| compound | symmetry | system | experiment | method | remark | result |
|---|---|---|---|---|---|---|
| AsGe3LaRh6 | P-6m2 | - | - | r2SCAN | - | unit-cell edge length a 7.169 Å; lattice parameter c 3.900 Å |
| magnesium gallium sulfide Mg2Ga2S5 | P-3m1 | 2D slab, 1 ML | - | TASK | - | ionisation energy 5.83 eV |
| chalcopyrite CuInTe2 | - | W replacing In (W_{In}), with 25% tungsten | - | LDA | doubtful: the moment doesn't fit the electron count, so bands are partly filled on this k-mesh | calculated occupied-unoccupied gap 0.000 eV |
| ordered Hf0.8Zr0.2S1.2Se0.8 | P3m1 | - | - | RS-DDH | - | calculated largest gap near EF 1.364 eV; calculated occupied-unoccupied gap 1.364 eV |
| MoNbSe2Te2 | Cm | - | - | SevenNet-l3i5 (machine-learned potential) | doubtful: it includes the strain energy of another functional's geometry | formation enthalpy -0.52 eV per atom |
| lithium rhenium nitride Li5ReN4 | Pmmn | (0 1 0) surface plane, film thickness 10.0 Å | - | r2SCAN | doubtful: it includes the strain energy of another functional's geometry | surface energy per unit area 1.05 J/m^2 |
| fcc Co | - | (1 1 1) surface plane, film thickness 6.0 Å | Co (Fm-3m): mean surface energy = 2.282 J/m² (high temperature, near melting point) | PBEsol+SOC | - | surface energy per unit area 2.50 J/m^2 |
| Al5AsInN5 | P3m1 | Si replacing N (Si_{N}) (site 1 of 5), 1 of 15 replaced | - | r2SCAN | - | substitutional energy 4.56 eV |
| niobium sulfide Nb5S2 | I4/mmm | (1 1 0) surface plane, film thickness 4.7 Å | - | r²SCAN+rVV10 | - | WF 4.01 eV |
| ordered Sn1.5Ge2.5C | Imm2 | (0 1 0) surface plane, film thickness 7.7 Å | - | HSE06 | doubtful: it includes the strain energy of another functional's geometry | surface energy per unit area 0.78 J/m^2 |
| DyOF | R-3m | - | - | PBEsol | - | calculated band gap 0.00 eV |
| ordered Hf0.875Ti0.125C | P4/mmm | B replacing C (B_{C}) (site 1 of 4), 1 of 16 replaced | - | r2SCAN | - | DOS near EF (about ±0.4 eV) 0.155 states/eV per atom |
| Ti-Rh-Sn compound TiRh2Sn | I4/mmm | W replacing Ti (W_{Ti}), 1 of 8 replaced | - | optPBE-vdW | - | DOS near EF (about ±0.4 eV) 0.642 states/eV per atom |
| tantalum molybdenum silicide TaMoSi | P-62m | (10-10) surface plane, film thickness 17.9 Å | - | PBEsol | - | surface energy per unit area 3.03 J/m^2 |
| Ba2FeWO6 | Fm-3m | - | Ba2FeWO6 (I4/m): ordered moment = 3.49 μB (for Fe, 10 K, neutron powder diffraction) | r2SCAN | - | DOS near EF (about ±0.4 eV) 0.252 states/eV per atom; spin polarization P close to the Fermi level -99.76 %; highest spin moment of any atom 3.761 μ_B |
| praseodymium aluminum hydride PrAlH6 | R-3m | (11-20) surface plane, film thickness 6.3 Å | - | PBEsol | doubtful: the gap is so narrow that the bands may be crossed or inverted | calculated band gap 0.07 eV |
| Ca-La-Zn compound CaLaZn | I4mm | - | - | BEEF-vdW | - | DOS near EF (about ±0.2 eV) 0.925 states/eV per atom; average Fermi velocity 2.578 10⁵ m/s |
| Sb3Se4 | R-3m | 2D slab, 2-layer | - | MS0 | - | calculated band gap 0.00 eV |
| INaO6Pd | P312 | - | - | PBEsol | - | static relative permittivity 8.6 |
| chalcopyrite AgAlS2 | - | Pb replacing Ag (Pb_{Ag}), 1 of 8 replaced | - | r2SCAN | - | substitutional energy 1.95 eV |
| Ta4Nb5Rh | P4/mmm | - | - | PET-MAD-S 1.6 (machine-learned potential) | - | C44 45.14 GPa; VRH Poisson's ratio 0.375; longitudinal wave velocity of the polycrystalline aggregate 3.949 km s⁻¹; isotropic aggregate VS 1.764 km s⁻¹; Debye temperature (elastic) 227.5 K |
| vanadium tin oxide V2SnO6 | P-31m | (11-20) surface plane, film thickness 9.7 Å | - | PBEsol | - | net magnetic moment μ 0.11 μB/atom |
| BaEu2NiO5 | Immm | La substituting for Ba, 1 in 4 | - | PBEsol | - | substitutional energy -1.07 eV |
| Mg7ZnSeTe7 | Pmm2 | - | - | r2SCAN | - | electron effective mass 0.21 m0 |
| YBiSe | P4/nmm | - | - | WC | doubtful: the k-mesh, or the interpolation on it, may be too coarse | DOS near EF (about ±0.4 eV) 0.145 states/eV per atom |
| Ga2InSSeTe | Cm | - | - | optB88-vdW | doubtful: it includes the strain energy of another functional's geometry | alloy formation enthalpy from the Cm parent compounds InGa2Te2Se and InGa2S2Se 9.524 meV/atom |
| La2Pd2Au3 | C2/m | (001) surface, 13.4 Å film | - | LDA | - | DOS near EF (about ±0.2 eV) 0.535 states/eV per atom |
| cesium vanadium molybdenum oxide CsVMo2O8 | - | thin film exposing the (10-10) face, ~15 Å thick | - | HSE06 | - | net magnetic moment μ 0.17 μB/atom |
| wurtzite AsIn | P63mc | Nb replacing In (Nb_{In}), 1 of 18 replaced | - | PBEsol | doubtful: the moment doesn't fit the electron count, so bands are partly filled on this k-mesh | calculated occupied-unoccupied gap 0.000 eV |
| iridium palladium nickel silicide IrPdNi2Si2 | P4mm | neutral Pd-on-Ni antisite defect (Pd_{Ni}), pure-element reservoirs, 24-atom supercell | - | r2SCAN | - | defect formation energy 0.52 eV |
| magnesium indium selenide MgIn5Se8 | I-4m2 | - | - | r²SCAN+SOC | - | DOS near EF (about ±0.4 eV) 0.213 states/eV per atom |
| ordered Ge0.8Si0.2 | I41/amd | - | - | PBEsol | - | volume per atom 22.2 Å³ per atom |